Calculated properties

Q: What does r2SCAN+U give for Dy2MnSbO7 (Imma) (remark: 4f moments left out; the magnetic order is undecided)?
A: The maximum local magnetic moment is 3.42 Bohr magnetons, the saturation magnetisation μ_0M_s is 0.00 T and the FM stabilisation energy against the most favourable competing order is -1 meV per magnetic atom.

Q: What does r2SCAN+U give for K4ScCr2F12 (I4_1)?
A: The maximum local magnetic moment is 3.09 Bohr magnetons, the saturation magnetisation μ_0M_s is 0.00 T and the FM stabilisation energy against the most favourable competing order is -6.3 meV per magnetic atom.

Q: What does r2SCAN+U give for K2CoV2O7 (P-42_1m) (remark: the magnetic order is undecided)?
A: The maximum local magnetic moment is 2.50 Bohr magnetons, the saturation magnetisation μ_0M_s is 0.18 T and the FM stabilisation energy against the most favourable competing order is 0.0 meV per magnetic atom.

Task: estimate the DFT-r2SCAN result for La2IrAs2 (P6_3/mmc).
Answer: maximum local magnetic moment 0.14 Bohr magnetons, saturation magnetisation μ_0M_s 0.02 T, Fermi-level spin polarization magnitude 27 % and FM stabilisation energy against the most favourable competing order 4 meV per magnetic atom

Task: estimate the r2SCAN+rVV10 result for CrPS3 (C2/m).
Answer: maximum local magnetic moment 3.32 Bohr magnetons, saturation magnetisation μ_0M_s 0.00 T and FM stabilisation energy against the most favourable competing order -105 meV per magnetic atom

Task: estimate the DFT-PBE result for Cs2TlMnF6 (Fm-3m).
Answer: maximum local magnetic moment 3.19 Bohr magnetons, saturation magnetisation μ_0M_s 0.23 T, Fermi-level spin polarization magnitude 100 % and FM stabilisation energy against the most favourable competing order 3 meV per magnetic atom

Task: estimate the r2SCAN+U result for FeI3 (R-3c).
Answer: maximum local magnetic moment 3.82 Bohr magnetons, saturation magnetisation μ_0M_s 0.00 T and FM stabilisation energy against the most favourable competing order -109 meV per magnetic atom

Q: What does DFT-r2SCAN give for GdYCo4B4 (P4/mmm)?
A: The maximum local magnetic moment is 7.04 Bohr magnetons, the saturation magnetisation μ_0M_s is 0.00 T, the Fermi-level spin polarization magnitude is 0.0 % and the FM stabilisation energy against the most favourable competing order is 0.0 meV per magnetic atom.

Q: What does DFT-r2SCAN give for MgFeNi6H2 (Fm-3m)?
A: The maximum local magnetic moment is 3.41 Bohr magnetons, the saturation magnetisation μ_0M_s is 0.69 T, the Fermi-level spin polarization magnitude is 76 % and the FM stabilisation energy against the most favourable competing order is 107.2 meV per magnetic atom.

Q: What does DFT-r2SCAN give for RaOs2O6 (P6_3/mcm) (remark: the magnetic order is undecided)?
A: The maximum local magnetic moment is 1.16 Bohr magnetons and the saturation magnetisation μ_0M_s is 0.00 T.

Q: What does DFT-r2SCAN give for Li2ZrV2O5 (P-1)?
A: The maximum local magnetic moment is 1.97 Bohr magnetons, the saturation magnetisation μ_0M_s is 0.00 T and the FM stabilisation energy against the most favourable competing order is -297 meV per magnetic atom.

Q: What does DFT-r2SCAN give for Mg6Ni3Ru (R32)?
A: The maximum local magnetic moment is 0.99 Bohr magnetons, the saturation magnetisation μ_0M_s is 0.18 T, the Fermi-level spin polarization magnitude is 17 % and the FM stabilisation energy against the most favourable competing order is 5 meV per magnetic atom.

Q: What does r2SCAN+U give for K3CrF6 (P21/c) (remark: the magnetic order is undecided)?
A: The maximum local magnetic moment is 2.41 Bohr magnetons, the saturation magnetisation μ_0M_s is 0.22 T and the FM stabilisation energy against the most favourable competing order is 0.0 meV per magnetic atom.

Q: What does DFT-r2SCAN give for VReCl6 (P-31m)?
A: The maximum local magnetic moment is 2.15 Bohr magnetons and the saturation magnetisation μ_0M_s is 0.00 T.

Task: estimate the DFT-r2SCAN result for Co3NiPtCu (C2).
Answer: maximum local magnetic moment 2.07 Bohr magnetons, saturation magnetisation μ_0M_s 1.14 T, Fermi-level spin polarization magnitude 65 % and FM stabilisation energy against the most favourable competing order 103.4 meV per magnetic atom

Q: What does DFT-r2SCAN give for AgZrF6 (I4/mmm)?
A: The maximum local magnetic moment is 0.64 Bohr magnetons, the saturation magnetisation μ_0M_s is 0.00 T and the FM stabilisation energy against the most favourable competing order is -11 meV per magnetic atom.

Task: estimate the r2SCAN+U result for Li3Ni4O8 (R-3) (remark: the magnetic order is undecided).
Answer: maximum local magnetic moment 0.99 Bohr magnetons, saturation magnetisation μ_0M_s 0.09 T and FM stabilisation energy against the most favourable competing order -1 meV per magnetic atom

Q: What does DFT-r2SCAN give for tapiolite-(Mn) (MnTa2O6)?
A: The maximum local magnetic moment is 4.13 Bohr magnetons, the saturation magnetisation μ_0M_s is 0.00 T and the FM stabilisation energy against the most favourable competing order is -9 meV per magnetic atom.

Q: What does DFT-r2SCAN give for Li2MoNF5 (P1)?
A: The maximum local magnetic moment is 0.75 Bohr magnetons, the saturation magnetisation μ_0M_s is 0.00 T and the FM stabilisation energy against the most favourable competing order is -62 meV per magnetic atom.

Task: estimate the DFT-r2SCAN result for CaFe2Ge2 (I4/mmm).
Answer: maximum local magnetic moment 2.71 Bohr magnetons, saturation magnetisation μ_0M_s 0.00 T, Fermi-level spin polarization magnitude 0.0 % and FM stabilisation energy against the most favourable competing order 0.0 meV per magnetic atom

Task: estimate the DFT-PBE result for Eu2(CN2)Cl2 (C2/m).
Answer: maximum local magnetic moment 6.74 Bohr magnetons, saturation magnetisation μ_0M_s 1.11 T and FM stabilisation energy against the most favourable competing order 1 meV per magnetic atom

Q: What does DFT-r2SCAN give for Ru3Sn (Pm-3n)?
A: The maximum local magnetic moment is 1.21 Bohr magnetons, the saturation magnetisation μ_0M_s is 0.69 T, the Fermi-level spin polarization magnitude is 2 % and the FM stabilisation energy against the most favourable competing order is 31 meV per magnetic atom.

Q: What does r2SCAN+U give for Ba2FeMoO6 (I4/mmm)?
A: The maximum local magnetic moment is 3.46 Bohr magnetons, the saturation magnetisation μ_0M_s is 0.00 T and the FM stabilisation energy against the most favourable competing order is -13 meV per magnetic atom.
When Ba2FeMoO6 (I4/mmm) is measured, the ordered moment is 0.38 μB (tetragonal double perovskite, for Fe, 290 K, at room temperature, not the low-temperature moment, neutron diffraction). When Ba2FeMoO6 (Fm-3m) is measured, the net moment is 0.39 μB/atom (give or take 0.1, with Fe on 1.5% of the Mo sites, at 5 K, by SQUID magnetometry, on a polycrystal).

Q: What does DFT-r2SCAN give for Cu5Fe3S6Cl2 (I-43m)?
A: The maximum local magnetic moment is 3.35 Bohr magnetons, the saturation magnetisation μ_0M_s is 0.00 T and the FM stabilisation energy against the most favourable competing order is -399 meV per magnetic atom.